Compound & Symmetry & Case & Functional & Remark & Highest zone-center phonon frequency [cm-1] & experiment \\
\hline
tetragonal ordered Ba$_{0.5}$Sr$_{0.5}$NiSi & #99 & - & DFT-r2SCAN & without LO-TO splitting & 360 & - \\
β-tin & #141 & +0.5% uniaxial strain along [100] & DFT-HSE06 & without LO-TO splitting & 126 & Sn (β-Sn, I41/amd): highest zone-centre phonon 126.6 cm⁻¹ (Γ5 mode, zero-pressure value of fit to pressure data, Raman spectroscopy) \\
monoclinic PdCu & #12 & - & DFT-PBEsol & without LO-TO splitting & 250 & - \\
rock-salt lead selenide & #225 & -3.6% uniaxial strain along [111] & DFT-r2SCAN & without LO-TO splitting & 52 & unstrained PbSe (NaCl type, Fm-3m): zone-centre TO phonon 44 cm⁻¹ (77 K) \\
trigonal InGa$_{2}$Al$_{3}$As$_{6}$ & #156 & - & GFN1-xTB (tight binding) & without LO-TO splitting & 357 & - \\
trigonal Ga$_{2}$AlAs$_{3}$ & #156 & - & DFT-r2SCAN & without LO-TO splitting & 383 & - \\
tetragonal KMg$_{4}$SbBi$_{2}$ & #123 & +1.6% uniaxial strain along [001] & DFT-r2SCAN & without LO-TO splitting & 268 & - \\
Mo2Al & P-3m1 & - & SevenNet-l3i5 (machine-learned potential) & without LO-TO splitting & 274 & - \\
trigonal PdAuIn$_{2}$ & #164 & +1.5% biaxial strain in the (0001) plane & DFT (LDA) & without LO-TO splitting & 216 & - \\
Sr2Cd2SiGe & P4mm & - & DFT-PBEsol & without LO-TO splitting & 221 & - \\
rhombohedral TaNiSi$_{4}$ & #166 & - & DFT-PBEsol & without LO-TO splitting & 414 & - \\
corderoite (Hg3S2Cl2) & I213 & - & DFT-r2SCAN & without LO-TO splitting & 311 & - \\
monoclinic ordered La$_{3}$As$_{1.5}$P$_{0.5}$ & #8 & - & DFT-PBEsol & without LO-TO splitting & 252 & - \\
zinc-blende gallium nitride & - & +2.4% biaxial strain in the (110) plane, other dimensions held & DFT-r2SCAN & without LO-TO splitting & 517 & unstrained GaN (F-43m): highest zone-centre phonon 552 cm⁻¹ \\
trigonal RuOF & #156 & - & rVV10 & without LO-TO splitting & 502 & - \\
Li2ScGaSe4 & I-4 & - & AM05 & without LO-TO splitting & 329 & - \\
P3S3O2 & I4/mmm & - & r2SCAN+D3(BJ) & doubtful: differences from other cells or methods may come from unequal k-meshes, smearings or other settings; without LO-TO splitting & 578 & - \\
LaScSe2 & P4/mmm & - & PET-OMat-S (machine-learned potential) & without LO-TO splitting & 213 & - \\
tetragonal TiTaHfAl$_{5}$ & #123 & - & PET-OMat-S (machine-learned potential) & without LO-TO splitting & 305 & - \\
tetragonal BaZnCd$_{3}$ & #107 & - & DFT-PBEsol & without LO-TO splitting & 142 & - \\
monoclinic Cs$_{2}$Li$_{2}$ThO$_{4}$ & #12 & - & DFT-r2SCAN & without LO-TO splitting & 560 & - \\
L11 PtCu & R-3m & +4.5% biaxial strain in the (11-20) plane & DFT-PBEsol & without LO-TO splitting & 191 & - \\
hexagonal LaPdSi & #187 & +2.4% uniaxial strain along [1-100], other dimensions held & PET-MAD-S 1.6 (machine-learned potential) & without LO-TO splitting & 256 & - \\
cubic Cu$_{2}$As & #225 & - & PET-OMAD-S (machine-learned potential) & without LO-TO splitting & 213 & - \\
tetragonal CaTaIr$_{2}$Al & #119 & - & DFT-PBEsol & without LO-TO splitting & 329 & - \\
hexagonal Sc$_{4}$InN$_{2}$S & #187 & - & PET-MAD-S 1.6 (machine-learned potential) & without LO-TO splitting & 446 & - \\
AlB5P5As & Pm & -1% uniaxial strain along [010] & PET-OMat-S (machine-learned potential) & without LO-TO splitting & 748 & - \\
trigonal NaGeO$_{6}$I & #149 & -3% biaxial strain in the (0001) plane, other dimensions held & DFT-r2SCAN & without LO-TO splitting & 750 & - \\
monoclinic antimony(III) oxide & #14 & -2.4% biaxial strain in the (010) plane & HSE06+D3(BJ) & without LO-TO splitting & 702 & unstrained Sb2O3 (Pccn): highest zone-centre phonon 683 cm⁻¹ (by Raman scattering) \\
trigonal tin dioxide & #154 & - & DFT-PBEsol & without LO-TO splitting & 752 & SnO2 (rutile, P42/mnm): highest zone-centre phonon 782 cm⁻¹ (single crystal, B2g) \\
trigonal SrMgZn$_{2}$Si$_{2}$ & #164 & - & PET-OMat-S (machine-learned potential) & without LO-TO splitting & 291 & - \\
β-zinc molybdate & - & -4.5% biaxial strain in the (100) plane & DFT-r2SCAN & without LO-TO splitting & 888 & unstrained ZnMoO4 (P2/c): highest zone-centre phonon 878 cm⁻¹ (powder, FT-Raman) \\